HSE06 gives cubic GeTe a computed band gap of 0.26 eV. When GeTe (amorphous) is measured, the optical gap is 0.7 eV (amorphous). PBE0@PBE predicts that GaAl2P3 (C222) (-3% biaxial strain in the (010) plane, other dimensions held) has a computed band gap of 2.68 eV. LDA predicts that cubic PtInAl (F-43m, #216) ((001) plane strained biaxially by +3.6%, remaining dimensions unchanged) has a computed band gap of 0.00 eV. GGA-PBE gives spinel MgSc2Se4 a computed band gap of 1.07 eV. Experiment gives MgSc2Se4 (Fd-3m) an optical gap of 2.3 eV (a weak edge, below a stronger one near 2.8 eV, at 295 K, from a Tauc plot of absorption, on a powder).